## chalcopyrite zinc germanium arsenide
revPBE results
ΔHf: -0.1 eV per atom
experimental value: formation enthalpy -73.2 kJ/mol

## B2 YRh [Pm-3m]
DFT-r2SCAN results
spin moment at the Rh site: 0.00 μB

## antimony selenoiodide (SbSeI) [Pnma]
PBE+D3 results
lattice parameter along the a axis: 8.637 Å
unit-cell edge length b: 4.111 Å
c: 10.406 Å
experimental value: a = 8.708, b = 4.131, c = 10.422 Å (on the paper's own axes)

## ε-Cu3Sn [Cmcm]
DFT (LDA) results
lattice parameter along the a axis: 5.383 Å
unit-cell edge length b: 47.263 Å
c: 4.196 Å
experimental value: a = 5.519, b = 47.768, c = 4.332 Å (293 K, diffraction, on the paper's own axes)

## lithium barium fluoride (LiBaF3) [Pm-3m]
PBE0 results
ΔHf: -3.7 eV per atom

## Lu5Ge3 [P63/mcm]
AM05 results
lattice parameter along the a axis: 8.201 Å
c: 6.120 Å
experimental value: a = 8.24, c = 6.17 Å (hexagonal)

## BaHo2ZnO5 [Pnma]
DFT-PBEsol results
mean atomic volume: 13 Å^3/atom
experimental value: volume 13.85 Å³/atom (diffraction)

## CsCl-type TmCd [Pm-3m]
r²SCANh results
ΔHf: -0.4 eV per atom

## T′-neodymium cuprate [I4/mmm]
r²SCAN0 results
remark: 4f moments left out
spin moment at the Cu site: 0.71 μB
experimental value: ordered moment 0.46 μB (for Cu, neutron scattering)

## CsCl-type TmAu [Pm-3m]
B3LYP results
ΔHf: -1.0 eV per atom

## alamosite (lead metasilicate)
revTPSS results
ΔHf: -2.2 eV per atom
experimental value: formation enthalpy -273.83 kcal/mol (alamosite)

## MnSO4 [Cmcm]
HSEsol results
ΔHf: -1.8 eV per atom
experimental value: formation enthalpy -1064 kJ/mol (298 K)

## β-tungsten oxide (W10O29)
optB86b-vdW results
mean atomic volume: 14 Å^3/atom
experimental value: volume 13.67 Å³/atom (diffraction)

## Tl2Te3 [Cc]
RPBE results
remark: it relaxed far from the starting structure
ΔHf: -0.2 eV per atom
experimental value: Tl2Te3 (C2/c): formation enthalpy -90.2 kJ/mol (at 298 K, by electromotive force measurements)

## trigonal lithium niobate
HSE06+D3 results
elastic stiffness constant C33: 260 GPa
elastic stiffness constant C44: 69.0 GPa
elastic stiffness constant C66: 78.9 GPa
experimental value: C33 245 GPa (trigonal, single crystal, 298 K), C44 60 GPa (single crystal, constant field), C66 72.1 GPa (on a single crystal)

## copper iron sulfide (CuFeS2) [I-42d]
OFR2 results
remark: without LO-TO splitting
highest optical phonon frequency at Γ: 370 cm⁻¹

## beta-iron selenide [P4/nmm]
DFT-r2SCAN results
ΔHf: -0.4 eV per atom
experimental value: formation enthalpy -75.3 kJ/mol, or -0.39 eV/atom (298 K)

## gallium tribromide (GaBr3) [P2_1/c]
vdW-DF3-opt2 results
calculated minimum vertical gap between the valence and conduction bands: 2.82 eV

## topaz-OH (Al2SiO4(OH)2) [Pnma]
revTPSS results
mean atomic volume: 8 Å^3/atom

## cobalt carbonate (CoCO3) [R-3c]
DFT-HSE06 results
remark: in its own antiferromagnetic order
net magnetic moment μ: 0.0 Bohr magnetons per atom

## potassium chloride (KCl)
RPBE results
ΔHf: -2.0 eV per atom
experimental value: formation enthalpy -104.4 kcal/mol (from solid metal and gaseous halogen)

## A15 V3Sn
r²SCAN0 results
lattice parameter along the a axis: 5.116 Å
experimental value: a = 4.94 Å (cubic)

## bismoclite (bismuth oxychloride)
HSEsol results
mean atomic volume: 18 Å^3/atom
experimental value: volume 18.52 Å³/atom (diffraction)

## Sr2Si5N8 [Pmn2_1]
B3LYP results
ΔHf: -1.2 eV per atom

## spinel mercury indium sulfide
rVV10 results
lattice parameter along the a axis: 11.097 Å
experimental value: a = 10.812 Å

## K3NaSn3Se8 [P4/nbm]
r²SCAN+D4 results
mean atomic volume: 30 Å^3/atom

## matlockite-type strontium fluorochloride [P4/nmm]
rVV10 results
lattice parameter along the a axis: 4.137 Å
c: 6.999 Å
experimental value: a = 4.126 Å (PbFCl type)

## MgZn2-type HfAl2
DFT-HSE06 results
ΔHf: -0.5 eV per atom

## CoSn-type RhPb
BLYP results
mean atomic volume: 23 Å^3/atom
experimental value: volume 20.61 Å³/atom (diffraction)

## pyrite-type silicon diarsenide
PBE0 results
mean atomic volume: 18 Å^3/atom
experimental value: volume 18.21 Å³/atom (diffraction)

## cobalt(II,III) oxide (Co3O4) [Fd-3m]
MS2 results
lattice parameter along the a axis: 8.065 Å
experimental value: a = 8.08 Å (spinel)

## rocksalt zirconium carbide [Fm-3m]
rVV10 results
elastic stiffness constant C33: 445 GPa
elastic stiffness constant C44: 148 GPa
elastic stiffness constant C66: 148 GPa
experimental value: C44 160 GPa (roughly, at room temperature, from phonon dispersion curves)